First-principles data

We ran SevenNet-0 (machine-learned potential) on Fe5Ni3 in C222 (-1% biaxial strain in the (001) plane) and found that its atomic volume is 11 Å^3/atom.

When AlN in Fm-3m (-1.6% biaxial strain in the (111) plane) is calculated with PBE+D4, the atomic volume is 8 Å^3/atom. Experiment gives unstrained AlN (P63mc) a volume of 10.43 Å³/atom (diffraction).